Simulation summary

PET-MAD-S 1.6 (machine-learned potential) gives triclinic sodium orthostannate [No. 2] a volume of 14.8 Å³ per atom. In the lab, Na4SnO4 (P-1) shows a volume of 15.05 Å³/atom (293 K, diffraction).